PET-OMAD-S (machine-learned potential) run on In₅BAs₆ in Pm, (001) in-plane biaxial strain of +2% finished: volume = 26 Å³/atom
DFT-PBEsol run on LaSc₃As₄Se₄ in Pm, (010) in-plane biaxial strain of +0.75% finished: volume = 21 Å³/atom
rVV10 run on benzene chromium tricarbonyl in P2₁/m, at a pressure of 2 GPa (remark: doubtful: the cell isn't fully relaxed) finished: volume = 10 Å³/atom; vs lab value: C9H6CrO3 (P21/m) at ambient pressure: volume 11.10 Å³/atom (100 K, diffraction)
DFT-PBEsol run on Sc₄P₂SbAsO₁₆ in Immm, uniaxial strain ∥ [010]: -2.4% finished: volume = 10 Å³/atom
SCAN run on Sn₃Zn₃Se₅Te in P3m1 finished: volume = 30 Å³/atom
DFT-PBEsol run on Ta-Fe-Co compound Ta₂Fe₃Co in R3̄m, parallel spin configuration finished: volume = 12 Å³/atom
PET-OMat-S (machine-learned potential) run on Fe-Sn compound Fe₇Sn in I4/mmm finished: volume = 13 Å³/atom
DFT (r2SCAN) run on MoFeIrSn in R3m finished: volume = 15 Å³/atom